DFT results

compound	space group	system	lab value	method	remark	result
alpha-nickel sulphide(10-10) slab	P63/mmc	9.0 Å thick film	-	GGA-PBE	-	work function 5.4 eV
fluorite-type PtGa2	Fm-3m	-	volume = 17.21 Å³/atom (diffraction)	r²SCAN	-	volume 17 Å³/atom
rutile-type palladium difluoride(1 0 0) slab	-	12.0 Å thick film	-	PET-MAD-S 1.6 (machine-learned potential)	-	surface energy 0.7 J/m2
GeSb2SeTe3	-	neutral antisite Ge on the Te sublattice (next to 3 Ge and 3 Sb) in a sheet, calculated in a cell of 28 atoms	-	GGA-PBE	-	height between the outermost atoms 10.78 Å; mean outward shift of the defect site's first shell of neighbours -0.187 Å; largest shift of a host atom 0.247 Å
CoNiI4	C2/m	-	-	rev-vdW-DF2	-	density of states within about 0.2 eV of the Fermi level 0.764 states/eV per atom; spin polarisation near the Fermi level 35.91 %; largest spin moment on one atom 1.093 μB
orthorhombic HfNbO4	Pmmn	-	-	MACE-MPA-0 (machine-learned potential)	-	energy of formation -3.1 eV/atom
VS2	P-3m1	sheet, 1 layer	-	LDA	-	cleavage energy 0.3 J/m2
triclinic MgSnZn2O4	P1	-	-	PBE+D3	-	volume 14 Å³/atom
monoclinic BiNbS2Se2	Pm	sheet, 2 layers thick	-	LDA	doubtful: the gap is so narrow that the bands may be crossed or inverted	calculated smallest direct gap 0.252 eV
P (elemental phosphorus)	-	sheet	-	HSE06@PBE	-	electron affinity 4.0 eV
Na2Li2TeSe	R3m	(11-20) surface, 7.1 Å film	-	r2SCAN+D3(BJ)	-	ionization energy 4.8 eV
hexagonal TiO2 (titanium(IV) oxide)	P6422	F at the O position, 5.56% F doping	-	r²SCAN	-	lattice constant a 5.714 Å; lattice constant c 6.295 Å; mean distance from the doped site to its 2 nearest neighbours 1.941 Å; change in volume per atom 0.937 %
rhombohedral AlIn	R-3m	Ga at the In position, 1/16 substitution	-	PW91	doubtful: the k-mesh, or the interpolation on it, may be too coarse	density of states within about 0.4 eV of the Fermi level 0.341 states/eV per atom
monoclinic HfTiO4 (hafnium titanate)	Pc	(0 1 0)-oriented surface, 14.8 Å thick film	-	MACE-MPA-0 (machine-learned potential)	-	surface energy 1.2 J/m2
orthorhombic Hg2Zn3S4Se	Imm2	-	-	PET-OMAD-S (machine-learned potential)	-	energy of formation -0.5 eV/atom
Ag	Fm-3m	neutral C interstitial, 27-atom cell	-	GGA-PBEsol	doubtful	density of states within about 0.4 eV of the Fermi level 0.306 states/eV per atom
trigonal Mn3FeTe4(10-10) slab	P-3m1	7.1 Å thick film	-	GGA-PBEsol	-	density of states within about 0.2 eV of the Fermi level 0.819 states/eV per atom; spin polarisation near the Fermi level 0.12 %; largest spin moment on one atom 3.637 μB
NaLi2F3	P21/m	-	-	PBE+D3(BJ)	-	calculated widest gap near the Fermi level 7.550 eV; calculated gap between filled and empty levels 7.550 eV
tetragonal Ni2TlS2(1 0 1) slab	I4/mmm	7.1 Å thick film	-	r²SCAN	-	density of states within about 0.2 eV of the Fermi level 0.856 states/eV per atom
TaMoSe3Te	P3m1	I substituting for Te, 1 in 4	-	PET-OMat-S (machine-learned potential)	doubtful: it includes the strain energy of another functional's geometry	substitution energy -0.2 eV
cubic Ba3CaH8	Pm-3m	neutral vacant Ba site, pure-element reservoirs, 48-atom supercell	-	SevenNet-0 (machine-learned potential)	-	defect formation energy 4.2 eV
CrSi2	P6422	(0001) surface, 12.7 Å film	CrSi2 (P6222): work function = 3.78 eV	r²SCAN	doubtful	work function 4.2 eV
rhombohedral Ni4GeSi3	R3	Pd at the Ni position (next to 1 Ge, 6 Ni and 6 Si), 6.25% Pd doping	-	LDA	-	density of states within about 0.4 eV of the Fermi level 0.394 states/eV per atom
Sr2HfTiO6	I4/m	-	-	LDA	doubtful	mean electron mass 0.77 m_e